Simulation summary

Formula & Symmetry & Case & Method & Remark & Maximum zone-center phonon frequency (no LO-TO splitting) [cm-1] & measured \\
\hline
MgHgZnCdTe$_{4}$ & Cm & (010) biaxial strain, ε = -3% & SevenNet-l3i5 (machine-learned potential) & without LO-TO splitting & 238 & - \\
Pb$_{3}$ZnSe$_{4}$ & I$\bar{4}$2m & lattice fixed to that of Hg$_{3}$ZnSe$_{4}$ & DFT-PBEsol & without LO-TO splitting & 277 & - \\
ordered Sn$_{0.2}$Si$_{0.3}$Ge$_{0.5}$ & R3m & +2.25% [0001]/[1$\bar{1}$00] shear strain & DFT-PBEsol & without LO-TO splitting & 380 & - \\
S & Cmme & at 0.5 GPa & DFT (LDA) & without LO-TO splitting & 727 & S (Fddd) at ambient pressure: highest zone-centre phonon 477 cm⁻¹ (the highest of the modes with A_g symmetry, below 20 K, by vibrational spectroscopy) \\
CaMg$_{2}$As$_{2}$ & P$\bar{3}$m1 & - & DFT (LDA) & without LO-TO splitting & 285 & - \\
ScGaAl$_{2}$N$_{4}$ & P$\bar{4}$2m & (001) biaxial strain, ε = +0.5% & DFT-r2SCAN & without LO-TO splitting & 715 & - \\
TiMo$_{3}$C$_{2}$P$_{2}$ & P3m1 & - & MACE-MPA-0 (machine-learned potential) & without LO-TO splitting & 469 & - \\
In$_{5}$Ga$_{2}$P$_{5}$As$_{2}$ & R3m & (0001) biaxial strain, ε = +0.75% & DFT-PBEsol & without LO-TO splitting & 356 & - \\